DFT results

Formula  Space group  Functional  Result  measured
Nd2Te3 (neodymium telluride)  #62  PBE  lattice constant a 12.369 Å; lattice constant b 4.437 Å; lattice constant c 12.018 Å  a = 12.186, b = 4.387, c = 11.869 Å (153 K, diffraction, on the paper's own axes)
chalcopyrite-type ZnGeP2  -  BLYP, under hydrostatic pressure  bulk modulus 62 GPa  bulk modulus = 79 GPa (energy-dispersive x-ray diffraction in a diamond anvil cell)